Calculated properties

GaB$_3$N$_2$P$_2$ (Imm2), biaxial ε$_∥$ = +1.6%, (010) plane
functional: PBE+D3(BJ)
lattice parameter along the a axis: 3.049 Å
unit-cell parameter b: 14.54 Å
lattice parameter c: 5.174 Å
mass density: 2.781 g/cm3
mean nearest-neighbour (NN) spacing: 1.715 Å
min. N–1NN distance: 1.441 Å

ZnGeN$_2$ (P$\bar{6}$m2)
functional: PBE+D3(BJ)
lattice parameter along the a axis: 3.251 Å
lattice parameter c: 5.655 Å
mass density: 5.325 g/cm3
mean nearest-neighbour (NN) spacing: 1.877 Å

WTiAl$_{10}$ (P312)
functional: PBEsol
lattice parameter along the a axis: 4.903 Å
lattice parameter c: 8.958 Å
mass density: 4.466 g/cm3
mean nearest-neighbour (NN) spacing: 2.759 Å
min. Al–1NN distance: 2.745 Å
maximum first-shell bond length around aluminum: 2.861 Å

GaAlP2 (P-4m2), -1.2% biaxial strain in the (110) plane
functional: PBEsol
lattice parameter along the a axis: 3.858 Å
lattice parameter c: 5.385 Å
mass density: 3.288 g/cm3
mean nearest-neighbour (NN) spacing: 2.352 Å
min. Al–1NN distance: 2.353 Å
maximum first-shell bond length around aluminum: 2.353 Å

Zn$_2$GaSi (Fm$\bar{3}$m), under an applied pressure of 8 GPa
functional: PBE
lattice parameter along the a axis: 6.239 Å
mass density: 6.250 g/cm3
mean nearest-neighbour (NN) spacing: 2.702 Å
min. Zn–1NN distance: 2.702 Å
maximum first-shell bond length around zinc: 2.702 Å
relative volume variation: -9.497 %

SnZnS$_2$ (Pm), biaxial ε$_∥$ = -3%, (010) plane
functional: rev-vdW-DF2
lattice parameter along the a axis: 4.212 Å
unit-cell parameter b: 3.960 Å
lattice parameter c: 5.813 Å
mass density: 4.354 g/cm3
mean nearest-neighbour (NN) spacing: 2.373 Å
min. S–1NN distance: 2.282 Å

YAgGe (P$\bar{6}$2m), uniaxially strained by -3% along [11$\bar{2}$0]
functional: r2SCAN
lattice parameter along the a axis: 7.119 Å
lattice parameter c: 4.249 Å
mass density: 7.333 g/cm3
mean nearest-neighbour (NN) spacing: 2.767 Å
min. Ge–1NN distance: 2.665 Å
maximum first-shell bond length around germanium: 3.019 Å

K$_2$MnS$_2$ (Ibam)
functional: PBEsol
lattice parameter along the a axis: 6.787 Å
unit-cell parameter b: 12.51 Å
lattice parameter c: 6.174 Å
mass density: 2.499 g/cm3
mean nearest-neighbour (NN) spacing: 2.698 Å
min. S–1NN distance: 2.405 Å
lab value: a = 6.932, b = 12.636, c = 6.179 Å (diffraction, on the paper's own axes)

PtTe (R$\bar{3}$m)
functional: PBEsol
lattice parameter along the a axis: 3.957 Å
lattice parameter c: 19.89 Å
mass density: 11.92 g/cm3
mean nearest-neighbour (NN) spacing: 2.596 Å
shortest distance between platinum and a neighbouring atom: 2.596 Å
lab value: a = 3.953, c = 19.794 Å (single crystal, 200 K, single-crystal X-ray diffraction)

Sr$_2$FeI$_6$ (Fm$\bar{3}$m)
functional: LDA
lattice parameter along the a axis: 10.44 Å
mass density: 5.801 g/cm3
mean nearest-neighbour (NN) spacing: 2.791 Å

Co3AsO7 (R3m)
functional: PBE+U
lattice parameter along the a axis: 8.058 Å
lattice parameter c: 6.990 Å

Hf5N5O2 (C2/m), -1.6% biaxial strain in the (001) plane
functional: PBE
lattice parameter along the a axis: 10.24 Å
unit-cell parameter b: 3.019 Å
lattice parameter c: 9.221 Å
mass density: 12.01 g/cm3
mean nearest-neighbour (NN) spacing: 2.157 Å
min. Hf–1NN distance: 2.119 Å

ordered In$_{0.5}$Ga$_{0.5}$S$_{0.5}$Te$_{0.5}$ (Fmmm), under an applied pressure of 4 GPa
functional: r2SCAN
remark: doubtful: the k-mesh, or the interpolation on it, may be too coarse
lattice parameter along the a axis: 6.861 Å
unit-cell parameter b: 10.27 Å
lattice parameter c: 11.05 Å
mass density: 5.874 g/cm3
mean nearest-neighbour (NN) spacing: 2.734 Å
min. Ga–1NN distance: 3.151 Å

ordered Sr$_{0.5}$Ca$_{0.5}$SnO$_3$ (Fm$\bar{3}$m)
functional: PBEsol
lattice parameter along the a axis: 8.088 Å
mass density: 5.789 g/cm3
mean nearest-neighbour (NN) spacing: 2.189 Å

Ti$_8$CN$_3$ (C222), biaxial ε$_∥$ = +1%, (001) plane
functional: PBEsol
lattice parameter along the a axis: 5.901 Å
unit-cell parameter b: 8.884 Å
lattice parameter c: 5.799 Å
mass density: 4.774 g/cm3
mean nearest-neighbour (NN) spacing: 2.054 Å
min. C–1NN distance: 2.069 Å

ZrNiSi$_2$ (Pmc2$_1$), biaxial ε$_∥$ = +0.5%, (100) plane
functional: r2SCAN
lattice parameter along the a axis: 2.935 Å
unit-cell parameter b: 6.848 Å
lattice parameter c: 5.994 Å
mass density: 5.681 g/cm3
mean nearest-neighbour (NN) spacing: 2.448 Å
min. Zr–1NN distance: 2.747 Å

V$_2$H (I4$_1$/amd)
functional: r2SCAN
lattice parameter along the a axis: 5.853 Å
lattice parameter c: 6.668 Å
mass density: 5.983 g/cm3
mean nearest-neighbour (NN) spacing: 1.789 Å
min. V–1NN distance: 1.789 Å
maximum first-shell bond length around vanadium: 1.789 Å
lab value: a = 6.035 Å (β1, tetragonal, neutron diffraction)

Hf3V2S2Se8 (P3m1), +0.8% uniaxial strain along [1-100]
functional: PBE+D3(BJ)
lattice parameter along the a axis: 3.587 Å
lattice parameter c: 29.28 Å
mass density: 6.819 g/cm3
mean nearest-neighbour (NN) spacing: 2.563 Å
min. V–1NN distance: 2.401 Å
maximum first-shell bond length around vanadium: 2.562 Å

orthorhombic tridymite (SiO2) (C2221), -1.6% biaxial strain in the (100) plane
functional: PBEsol
lattice parameter along the a axis: 4.960 Å
unit-cell parameter b: 8.733 Å
lattice parameter c: 8.185 Å
mass density: 2.251 g/cm3
mean nearest-neighbour (NN) spacing: 1.613 Å
min. Si–1NN distance: 1.607 Å
lab value: SiO2 (C2221): a = 5.034, b = 8.755, c = 8.212 Å (diffraction, on the paper's own axes); unstrained SiO2 (α-tridymite, C2221): density 2.26 g/cm³ (natural mineral)

NbW$_3$S$_2$Se$_6$ (P3m1)
functional: r2SCAN+D3(BJ)
lattice parameter along the a axis: 3.302 Å
lattice parameter c: 25.61 Å
mass density: 8.120 g/cm3
mean nearest-neighbour (NN) spacing: 2.506 Å
min. Se–1NN distance: 2.530 Å
maximum first-shell bond length around selenium: 2.566 Å

CaZn$_2$P$_2$ (P$\bar{3}$m1)
functional: PBEsol
lattice parameter along the a axis: 3.986 Å
lattice parameter c: 6.735 Å
mass density: 4.172 g/cm3
mean nearest-neighbour (NN) spacing: 2.506 Å
min. P–1NN distance: 2.408 Å
maximum first-shell bond length around phosphorus: 2.500 Å
lab value: a = 4.038, c = 6.836 Å (trigonal P-3m1 Zintl phase, powder X-ray diffraction refinement)

CrCoNi$_2$B$_4$ (Pm)
functional: PBE
lattice parameter along the a axis: 4.030 Å
unit-cell parameter b: 2.994 Å
lattice parameter c: 5.370 Å
mass density: 6.960 g/cm3
mean nearest-neighbour (NN) spacing: 1.964 Å
lattice angle β of the conventional cell: 90.91 degrees

Mg2ScGa3O8 (Cm), -1.5% biaxial strain in the (001) plane
functional: PBE
lattice parameter along the a axis: 16.80 Å
unit-cell parameter b: 3.236 Å
lattice parameter c: 5.790 Å
mass density: 4.569 g/cm3
mean nearest-neighbour (NN) spacing: 1.962 Å
min. Ga–1NN distance: 1.893 Å

Cd4HgS5 (Imm2), +3% biaxial strain in the (001) plane
functional: PBEsol
lattice parameter along the a axis: 4.253 Å
unit-cell parameter b: 21.24 Å
lattice parameter c: 5.560 Å
mass density: 5.358 g/cm3
mean nearest-neighbour (NN) spacing: 2.537 Å
min. S–1NN distance: 2.534 Å
lab value: unstrained Cd4HgS5 (phase not stated): density 5.492 g/cm³ (orthorhombic, calculated from X-ray cell)